Simulation summary

Within PBEsol, Nb is found to have an incompressibility of 184 GPa. Experimentally, it has a bulk modulus of 171 GPa (isothermal, K' fixed at ultrasonic value, high-pressure X-ray diffraction). TaNbC (P2/m) was studied in PET-OMat-S (machine-learned potential), where its incompressibility equals 221 GPa. Al2NiCu (Fm-3m) was studied in MACE-MPA-0 (machine-learned potential), where its incompressibility equals 148 GPa. Within PET-OMAD-S (machine-learned potential), WNbRh3Al7 (P312) is found to have an incompressibility of 153 GPa. wurtzite BeTe was studied in LDA, where its incompressibility equals 65 GPa. Measurements on BeTe (zinc blende (B3), F-43m) find a bulk modulus of 66.8 GPa (powder, 300 K). Al2 As3 In1 (No. 156) was studied in PBE+D4, where its incompressibility equals 66 GPa. Within MACE-MPA-0+D3(BJ) (machine-learned potential), Ca1 O4 S1 (No. 216) is found to have an incompressibility of 45 GPa. Measurements on Ca1 O4 S1 (anhydrite, Cmcm) find a bulk modulus of 56.1 GPa (isotropic polycrystal average). Within revPBE, Ta (Im-3m) is found to have an incompressibility of 189 GPa. Experiment gives it a bulk modulus of 197 GPa (polycrystal, 293 K). perovskite CsCdF3 was studied in r2SCAN, where its incompressibility equals 66 GPa. In experiments on CsCdF3 (Pm-3m), the bulk modulus is 63.31 GPa (cubic perovskite, 298 K, adiabatic, from single-crystal elastic constants, ultrasonic pulse). Within optB88-vdW, 2H-GaAs is found to have an incompressibility of 57 GPa. Measurements on GaAs (F-43m) find a bulk modulus of 75.5 GPa. Within PET-OMat-S (machine-learned potential), Cd5 Se4 Te1 (No. 12) is found to have an incompressibility of 53 GPa. Li1 Mn2 Ni1 Sb2 (No. 160) was studied in PET-OMat-S (machine-learned potential), where its incompressibility equals 69 GPa. Ag1 Al3 (No. 221) was studied in MACE-MPA-0 (machine-learned potential), where its incompressibility equals 78 GPa. Hf1 N1 Si1 Ti1 (No. 160) was studied in PET-MAD-S 1.6 (machine-learned potential), where its incompressibility equals 164 GPa. Within SevenNet-l3i5 (machine-learned potential), Nb1 Si4 Ta1 (No. 38) is found to have an incompressibility of 173 GPa. Within RPBE, Cu1 Hg1 Na1 (No. 187) (remark: doubtful: it relaxed to a cell whose proportions differ from the given one's by over 8%) is found to have an incompressibility of 38 GPa. zinc-blende AlN was studied in r2SCAN+D4, where its incompressibility equals 216 GPa. Experimentally, AlN (wurtzite, P63mc) has a bulk modulus of 210 GPa (derived from measured elastic constants). Cu was studied in PBE+D3(BJ), where its incompressibility equals 165 GPa. As measured, Cu (Fm-3m) has a bulk modulus of 137 GPa (fcc). Within PBEsol, R8 Si (R-3) is found to have an incompressibility of 86 GPa. As measured, it has a bulk modulus of 108 GPa (Si-XII (r8), pressure derivative fixed at 5, compression). N1 Zr1 (No. 225) (on the lattice of NbN) was studied in PET-OMat-S (machine-learned potential), where its incompressibility equals 369 GPa. As measured, unstrained N1 Zr1 (Fm-3m) has a bulk modulus of 248 GPa. Within PET-OMat-S (machine-learned potential), Br1 Cl1 Zr1 (No. 129) is found to have an incompressibility of 51 GPa. Cr1 Ni1 O4 (No. 62) was studied in SevenNet-0 (machine-learned potential), where its incompressibility equals 19 GPa. Zn4S3Se (P3m1) was studied in PET-MAD-S 1.6 (machine-learned potential), where its incompressibility equals 71 GPa. Co1 Ru7 (No. 38) was studied in GFN1-xTB (tight binding), where its incompressibility equals 218 GPa. Within PBE, Au1 Cu1 Sn8 (No. 21) is found to have an incompressibility of 51 GPa. Within PET-OMat-S (machine-learned potential), LaScIr4 (F-43m) is found to have an incompressibility of 188 GPa. Within PET-OMat-S (machine-learned potential), Al3 Ga1 In2 P6 (No. 8) is found to have an incompressibility of 72 GPa. Within PET-OMat-S (machine-learned potential), Cr1 O6 Se2 (No. 14) is found to have an incompressibility of 30 GPa. Ta8C5 (R-3m) was studied in SevenNet-l3i5 (machine-learned potential), where its incompressibility equals 237 GPa. Al1 Ga2 N4 Sc1 (No. 160) was studied in PET-OMat-S (machine-learned potential), where its incompressibility equals 212 GPa. Within SevenNet-0 (machine-learned potential), Ca1 O6 Sn2 Sr1 (No. 123) is found to have an incompressibility of 143 GPa. O1 Se1 Th1 (No. 129) was studied in PBEsol, where its incompressibility equals 131 GPa.